DFT results

When LaPdCu₄ [R3m, No. 160] (P = 3 GPa) is calculated with PBEsol, the calculated energy band gap is 0.00 eV. When CoCu [P-6m2] (+0.75% biaxial strain in the (10-10) plane) is calculated with PBE, the calculated energy band gap is 0.00 eV. We ran PW91 on LiTlF₄ [R3̄m, No. 166] and found that its calculated energy band gap is 2.48 eV. When LiC [Immm, No. 71] ((001) biaxial strain, ε = +1%) is calculated with PBE, the calculated energy band gap is 3.39 eV. When Ge₂STe [Cm, No. 8] is calculated with PBEsol+SOC, the calculated energy band gap is 0.17 eV. We ran TPSS on Zr₄SSe₇ [C2, No. 5] and found that its calculated energy band gap is 1.76 eV. We ran LDA on Ti₆GaPb [P6̄m2, No. 187] (P = 4 GPa) and found that its calculated energy band gap is 0.00 eV. When Si2CO6 [C222] is calculated with revPBE, the calculated energy band gap is 6.09 eV. We ran HSE06 on Sc2Ge2O5 [P-3m1] and found that its calculated energy band gap is 1.69 eV. When 2H-silicon carbide [P6₃mc, No. 186] ((0001) biaxial strain, ε = +1.5%) is calculated with GW (G0W0 from LDA), the calculated energy band gap is 3.31 eV. In the lab, unstrained SiC (2H, P63mc) shows a band gap of 3.33 eV. We ran PBE on SnPtSe₄ [P2/m, No. 10] and found that its calculated energy band gap is 0.00 eV. When Sb₂Se₂Te [R3m, No. 160] ((0001) biaxial strain, ε = +3%) is calculated with PBE+D3(BJ), the calculated energy band gap is 0.00 eV. We ran HSEsol on magnesium silicon arsenide [P3m1, No. 156] and found that its calculated energy band gap is 0.00 eV. In experiments on MgSiAs2 (I-42d), the band gap is 1.83 eV. We ran PBEsol on CsKGe₂Cl₆ [P4/mmm, No. 123] (at the lattice parameters of CsRbGe₂Cl₆) and found that its calculated energy band gap is 0.55 eV. When PbMgSeTe [P3m1, No. 156] is calculated with PBEsol, the calculated energy band gap is 0.78 eV. When wurtzite AlN [P63mc] is calculated with GW (G0W0 from PBE), the calculated energy band gap is 5.59 eV. As measured, it has a band gap of 6.2 eV (2H, 300 K).